Crystal	Symmetry	Theory	Longitudinal speed of sound in a polycrystal [km/s]	Transverse speed of sound in a polycrystal [km/s]	Elastic Debye temperature [K]	experimental value
Mg2AlGa3O8	R-3m	PBEsol	7.755	4.142	635.0	-
fcc iridium	-	PET-OMAD-S (machine-learned potential)	5.675	3.382	462.1	longitudinal speed of sound 5.38 km/s (298 K), transverse speed of sound 3042 m/s, or 3.042 km/s (polycrystal, 293 K), Debye temperature 420 K (calorimetric, fit of specific heat)